Simulation summary

compound, space group, system, functional, atomic volume [Å^3/atom], observed
intermetallic NiIn2, Fm-3m, -, GGA-PBEsol, 19.2, -
intermetallic WTi2, I4/mmm, -1.5% (001) biaxial strain, GGA-PBEsol, 15.8, -
zirconium titanium molybdenum nitride (ZrTi2MoN4), R3m, -, CHGNet 0.3.0 (machine-learned potential), 10.4, -
FeMnC2O6, R-3, -, GGA-PBEsol, 9.7, -
hafnium zinc silicide (Hf4ZnSi), I422, [110] axis strained uniaxially by +2%, PET-OMAD-S (machine-learned potential), 18.7, -
chromium titanium vanadium carbide (Cr4TiVC4), C2/m, -, PET-OMat-S (machine-learned potential), 9.8, -
tin zinc oxide (SnZnO2), Pm, -, MACE-MPA-0+D3(BJ) (machine-learned potential), 14.5, -
CdZn3Te4, P3m1, -2.4% biaxial strain in the (0001) plane, bond-order (force field), 28.1, -
ordered GeS0.75Se1.25, C2, -2% (001) biaxial strain, SevenNet-l3i5 (machine-learned potential), 27.0, -
strontium tin titanium oxide (SrSnTi2O6), P4/mmm, under 4 GPa pressure, GGA-PBEsol, 11.6, -
Cd3SeTe2, Imm2, +2.25% (001) biaxial strain, bond-order (force field), 32.3, -
alpha-quartz SiO2, P3_221, +1.5% (11-20) biaxial strain, GGA-PBEsol, 13.2, unstrained SiO2 (P3121): volume 12.56 Å³/atom (diffraction)
MnGdGe2O7, Cmme, -, PBE+U, 11.9, -
intermetallic NiCu3, C2/m, +2.25% (001) biaxial strain, MACE-MPA-0 (machine-learned potential), 11.9, -
Ti4C3N, R-3m, +1.2% biaxial strain in the (0001) plane, GGA-PBEsol, 9.9, -
CdZn3Se2Te2, Pm, -2.4% biaxial strain in the (001) plane, SevenNet-0 (machine-learned potential), 27.2, -
ordered GeS0.5Se0.5, Pmn2_1, -, optB88-vdW, 24.1, -
Sc4IrCuAl2, R-3m, -1% biaxial strain in the (0001) plane, SevenNet-0 (machine-learned potential), 18.2, -
ordered Ga0.5Al0.5P, P-4m2, -0.5% (001) biaxial strain, GGA-PBE, 20.7, -
potassium cadmium antimonide (KCdSb), P4/nmm, -, AM05, 31.7, -
cerium lead aluminum oxide (CePbAl2O6), R32, -3.6% (0001) biaxial strain, SevenNet-l3i5 (machine-learned potential), 10.5, -
intermetallic Pt2NiCuAl5, P3m1, [0001] axis strained uniaxially by -0.75%, PET-MAD-S 1.6 (machine-learned potential), 16.4, -
AlB2N3, C2/m, at 0.5 GPa, rev-vdW-DF2, 10.2, -
intermetallic Be5Sc, P6/mmm, -1.5% (0001) biaxial strain, r²SCAN, 10.2, -